Calculated properties

formula	space group	system	lab value	method	remark	result
CaH2O2	P-3m1	sheet, 1 layer	-	r²SCAN+D3(BJ)	-	electron affinity χ 0.78 eV
trigonal GaH₉In₂	P-3m1, No. 164	-	-	PET-MAD-S 1.6 (machine-learned potential)	-	cell volume per atom 12.7 A^3/atom
tetragonal As₂Cu₃Pd	P-4m2, No. 115	-	-	MACE-MPA-0 (machine-learned potential)	-	ΔEf -0.07 eV per atom
hexagonal Mn₃Sn	P6₃/mmc, No. 194	-	ordered moment = 3 μB (for Mn, by neutron diffraction)	PBEsol	-	density of states within about 0.4 eV of the Fermi energy 1.087 states/eV per atom; DOS spin polarization near EF 29.29 %; highest spin magnetic moment among all atomic sites 1.603 μ_B
monoclinic Co₅Ni(001) surface	P2/m, No. 10	6.0 Å thick film	-	PBEsol	-	magnetization M 1.54 μB/atom
trigonal Cd₂MgS₃(11-20) surface	P3m1, No. 156	4.1 Å thick film	-	TPSS	-	ionization potential (IP) 6.22 eV
orthorhombic Al₃N₂P	Cmc2₁, No. 36	-	-	PET-OMAD-S (machine-learned potential)	-	G_Hill 88.87 GPa; polycrystalline Young's modulus (Hill) 222.2 GPa
tetragonal Nb₄NiSn	P4/mcc, No. 124	-	-	SevenNet-0 (machine-learned potential)	-	elastic stiffness constant C44 42.78 GPa; Γ-point frequency of the computational cell's topmost phonon branch 283.8 cm⁻¹; νH 0.422
MgMnS2	Cm	(010) surface, 5.5 Å film	-	HSE06	not the ground state	calculated energy band gap 2.24 eV
SeTeW	-	two-dimensional structure	-	WC	-	electron affinity χ 3.77 eV
K2TaSbO6	Fm-3m	F substituting for O, 1 in 24	-	r²SCAN+D3(BJ)	-	substitution energy E_sub 0.67 eV
InAlO3	R3c	-	-	SevenNet-0+D3(BJ) (machine-learned potential)	-	B0 170 GPa
rhombohedral Co₄FeO₈Zn	R3m, No. 160	-	-	PBEsol	-	cell volume per atom 9.2 A^3/atom
triclinic Ge₃N₄O₂Si	P1, No. 1	-	-	PBE	doubtful	direction-averaged hole mass mh (harmonic mean) 2.551 mₑ
antifluorite Li2Se	Fm-3m	(110) surface, 12.8 Å film	-	MACE-MPA-0 (machine-learned potential)	-	surface energy σ 0.42 J/m²
hexagonal BrCl₂K₃	P-6m2, No. 187	neutral Brᵢ, 24-atom supercell	-	LAK	doubtful	M_tot per cell 0.333 μ_B; highest spin magnetic moment among all atomic sites 0.097 μ_B
galena (PbS)	Fm-3m, No. 225	(001) surface, 14.7 Å thick film	bulk PbS (Fm-3m): band gap = 0.41 eV (powder, diffuse reflectance)	revPBE	-	calculated energy band gap 0.77 eV
rocksalt InN(110) surface	-	6.6 Å thick film	-	PBEsol	-	surface energy σ 1.61 J/m²
hcp Al(10-10) surface	-	19.7 Å thick film	Al (Fm-3m): mean surface energy = 0.98 J/m² (crystal-vapor)	PBE	-	surface energy σ 0.80 J/m²
orthorhombic CCrN₂Nb₂	Imm2, No. 44	-	-	PBEsol	-	magnetization M 0.30 μB/atom
rhombohedral AlIn₂N₅Sc₂	R3m, No. 160	neutral In_{Al}, 40 atoms per supercell, pure elements as reference	-	PBEsol	-	ΔEf 2.94 eV
triclinic CaMg₂O₈Sr	P-1, No. 2	-	-	PBEsol	-	ΔEf -1.83 eV per atom
cubic O₃W	Pm-3m, No. 221	-	O3W (P21/c): volume = 13.24 Å³/atom (diffraction)	LDA	-	cell volume per atom 13.6 A^3/atom
rhombohedral InNaO₂	R-3m, No. 166	neutral v_{Na}, 28-atom supercell	-	r²SCAN	-	M_tot per cell 1 μ_B; highest spin magnetic moment among all atomic sites 0.093 μ_B